{"compound": "monoclinic K3HBrCl", "space_group": "P21/m", "method": "r2SCAN+rVV10", "volume per atom [Å3/atom]": 29.4}
{"compound": "tetragonal Os2SrLi2O7", "space_group": "I4/mmm", "method": "DFT-r2SCAN", "volume per atom [Å3/atom]": 11.1}
{"compound": "monoclinic FeMnNiTe3", "space_group": "P21/m", "method": "r2SCAN+rVV10", "volume per atom [Å3/atom]": 23.2}
{"compound": "orthorhombic MoTi", "space_group": "Amm2", "method": "DFT-r2SCAN", "volume per atom [Å3/atom]": 15.9}
{"compound": "tetragonal HgRaBr4", "space_group": "I41/amd", "method": "r2SCAN+rVV10", "volume per atom [Å3/atom]": 42.2}
{"compound": "monoclinic CrNi2K2Se4", "space_group": "C2/m", "method": "DFT-r2SCAN", "volume per atom [Å3/atom]": 22.2}
{"compound": "trigonal IrSeBr", "space_group": "P3m1", "method": "r2SCAN+rVV10", "volume per atom [Å3/atom]": 22.6}
{"compound": "RuBrCl6", "space_group": "C2/c", "method": "r2SCAN+rVV10", "volume per atom [Å3/atom]": 27.6}
{"compound": "monoclinic AmFr2Cl8", "space_group": "C2/m", "method": "r2SCAN+rVV10", "volume per atom [Å3/atom]": 34.8}
{"compound": "tetragonal PbO2 (lead(IV) oxide)", "space_group": "I4/m", "experimental value": "PbO2 (P42/mnm): volume 13.88 Å³/atom (diffraction)", "method": "DFT-r2SCAN", "volume per atom [Å3/atom]": 17.7}
{"compound": "tetragonal AlRh4Mg3", "space_group": "P4/mmm", "method": "DFT-r2SCAN", "volume per atom [Å3/atom]": 14.3}
{"compound": "orthorhombic Pt2Ni5Fe", "space_group": "Pbam", "method": "DFT-r2SCAN", "volume per atom [Å3/atom]": 12.1}
{"compound": "Eu6RuO12", "space_group": "R-3", "method": "DFT-r2SCAN", "volume per atom [Å3/atom]": 14.1}
{"compound": "monoclinic La6P2NTe3", "space_group": "C2/m", "method": "r2SCAN+rVV10", "volume per atom [Å3/atom]": 28.6}
{"compound": "tetragonal TaMnCuO6", "space_group": "P42nm", "method": "r2SCAN+U", "volume per atom [Å3/atom]": 10.3}
{"compound": "orthorhombic SnSb (tin antimonide)", "space_group": "Cmcm", "experimental value": "SnSb (Fm-3m): volume 28.79 Å³/atom (diffraction)", "method": "r2SCAN+rVV10", "volume per atom [Å3/atom]": 29.8}